First-principles data

Q: What does LDA give for SnTiSe<sub>4</sub> (P-42c) (under 4.5 GPa pressure)?
A: The density of states within about 0.4 eV of the Fermi level is 0.255 states/eV per atom.

Q: What does HSE12s give for SrCu2SiS4 (P-42c)?
A: The computed band gap is 2.12 eV.
Experimentally, SrCu2SiS4 (P3121) has a band gap of 3.04 eV (powder, 295 K, diffuse reflectance).

Task: estimate the PET-MAD-S 1.6+D3(BJ) (machine-learned potential) result for MgHg<sub>2</sub>ZnTe<sub>4</sub> (P-4m2).
Answer: lowest optical phonon at the zone centre (negative if imaginary) 21.17 cm⁻¹

Task: estimate the MS1 result for RaSrSTe (R3m).
Answer: mean electron effective mass 0.43 m_e